First-principles data

formula	space group	system	theory	remark	result	measured
RuO2	P42/mnm	-	PET-OMAD-S (machine-learned potential)	-	atomic volume 10.3 A^3/atom	volume = 10.45 Å³/atom (diffraction)
Al₆AuCuLa₆Si₄	P6̄2m, no. 189	-	r²SCAN	-	cell parameter a 7.259 Å; lattice parameter c 8.830 Å; density ρ 5.638 g/cm3; mean distance to the closest neighbouring atom 2.851 Å; shortest bond length from Al to its first coordination sphere 2.723 Å; longest center-to-vertex distance in the Al coordination polyhedron 2.881 Å	-
Ag2Sb2SeS5	Cm	at 6 GPa	r²SCAN	-	average DOS within approximately ±0.2 eV of the Fermi level 0.500 states/eV per atom	-
FeGe₂	P4/mmm, no. 123	ISPIN = 1	r²SCAN	-	average DOS within approximately ±0.4 eV of the Fermi level 0.533 states/eV per atom; total energy with respect to the ferromagnetically initialised solution 135.1 meV per Fe atom	-
FeNiPd	P6̄m2, no. 187	-	r²SCAN	-	atomic volume 12.7 A^3/atom	-
CsCl-type OSr	-	-	r²SCAN	-	computed band-gap energy 3.24 eV	OSr (Fm-3m): band gap = 5.8 eV
brookite (O₂Ti)	-	+1.5% [100] uniaxial strain	GGA-PBEsol	-	computed band-gap energy 2.30 eV	unstrained O2Ti (brookite, Pbca): band gap = 2.96 eV
Al₂MgO₄ spinel	-	-0.5% equibiaxial strain in (110)	HSE	-	computed minimum direct band gap 7.255 eV; harmonic average of the effective mass of holes over crystal directions 2.208 m_0; total energy per atom referenced to zero strain 0.706 meV atom⁻¹; average in-plane normal stress (+ tensile, − compressive) -2.133 GPa	-
CoFe₅Pd₄	Cmmm, no. 65	-	MACE-MPA-0 (machine-learned potential)	-	formation enthalpy -0.02 eV per atom	-
Au₃GeLa₄	Pmm2, no. 25	-	HSE	-	average DOS within approximately ±0.2 eV of the Fermi level 0.694 states/eV per atom; G_Hill 17.33 GPa; VRH Young's modulus 47.73 GPa; Poisson's ratio from the Hill-averaged bulk and shear moduli 0.377; longitudinal sound speed in the polycrystalline material 3.113 km/s; polycrystalline shear wave velocity 1.384 km/s	-
Cr₂FeS₄	Fd3̄m, no. 227	+1% [001] uniaxial strain	PET-OMat-S (machine-learned potential)	-	atomic volume 17.8 A^3/atom	unstrained Cr2FeS4 (Fd-3m): volume = 17.83 Å³/atom (diffraction)
S₆SnTaZr	Cm, no. 8	-	rev-vdW-DF2	-	formation enthalpy -1.10 eV per atom	-
WFeCo6	I4/mmm	on the lattice of WFeIr6	HSE	doubtful: the cell isn't fully relaxed	average DOS within approximately ±0.4 eV of the Fermi level 0.419 states/eV per atom; spin polarization near the Fermi level -16.02 %; largest atomic spin magnetic moment 3.607 μ_B	-
Cs₂H₆Si	Fm3̄m, no. 225	-2% [001] uniaxial strain	r²SCAN	doubtful	harmonic average of the effective mass of holes over crystal directions 1.946 m_0	-
Hg₂S₇Zn₅	R3m, no. 160	-	GGA-PBEsol	-	atomic volume 20.8 A^3/atom	-
La4Zn2Al	R-3m	-	MACE-MPA-0 (machine-learned potential)	-	formation enthalpy -0.22 eV per atom	-
Zr2MnNi2	Immm	-	GGA-PBEsol	-	atomic volume 15.4 A^3/atom	-
C₆HfSi₄Zr	Cm, no. 8	-	GW (G0W0 from r2SCAN)	-	computed band-gap energy 0.98 eV	-
Pb3CdSe4	P4/mmm	+1% biaxial strain in the (100) plane	r²SCAN	-	atomic volume 28.4 A^3/atom	-
Pd₂Si₂TiZr	R3m, no. 160	+1.6% equibiaxial strain in (112̄0)	r2SCAN+rVV10	-	atomic volume 17.9 A^3/atom	-
TiNbV2N4	P4/mmm	+1% biaxial strain in the (110) plane	r²SCAN	-	average DOS within approximately ±0.2 eV of the Fermi level 0.713 states/eV per atom; total energy per atom referenced to zero strain 3.634 meV atom⁻¹; average in-plane normal stress (+ tensile, − compressive) 6.367 GPa	-
Se₃TeTiZr	Cm, no. 8	-2% equibiaxial strain in (100)	TM	-	computed band-gap energy 0.00 eV	-
Cd3HgSe4	Pm	-1.2% biaxial strain in the (100) plane	PBE0	-	computed band-gap energy 1.75 eV	-
GeHfPt	Pnma, no. 62	+1.5% equibiaxial strain in (010)	LDA	-	computed band-gap energy 0.00 eV	-